{"formula": "Sm3ThAs4", "sg": "Cmmm", "xc": "the Hubbard-I limit (on PBEsol, with multiplets scaled to measurement)", "valency of the f-element ion within the Hubbard-I approximation": 3, "energy to transfer an electron from the valence band to the f shell (Hubbard-I) [eV]": 1.9}
{"formula": "EuPd2Si2", "sg": "I4/mmm", "xc": "the Hubbard-I limit (on PBEsol, with multiplets scaled to measurement)", "valency of the f-element ion within the Hubbard-I approximation": 3, "energy to transfer an electron from the valence band to the f shell (Hubbard-I) [eV]": 0.1}
{"formula": "LiSmCu2P2", "sg": "P-3m1", "xc": "the Hubbard-I limit (on PBEsol, with multiplets scaled to measurement)", "valency of the f-element ion within the Hubbard-I approximation": 3, "energy to transfer an electron from the valence band to the f shell (Hubbard-I) [eV]": 1.5}
{"formula": "HoSeBr", "sg": "Pmmn", "xc": "the Hubbard-I limit (on PBEsol, with multiplets scaled to measurement)", "valency of the f-element ion within the Hubbard-I approximation": 3, "energy to transfer an electron from the valence band to the f shell (Hubbard-I) [eV]": 3.8}
{"formula": "NpTi2O6", "sg": "C2/m", "xc": "the Hubbard-I limit (on PBEsol, with multiplets scaled as the lanthanides' are)", "valency of the f-element ion within the Hubbard-I approximation": 4, "energy to transfer an electron from the valence band to the f shell (Hubbard-I) [eV]": 2.1}
{"formula": "DyMg4O(BO3)3", "sg": "Cm", "xc": "the Hubbard-I limit (on PBEsol, with multiplets scaled to measurement)", "valency of the f-element ion within the Hubbard-I approximation": 3, "energy to transfer an electron from the valence band to the f shell (Hubbard-I) [eV]": 5.6}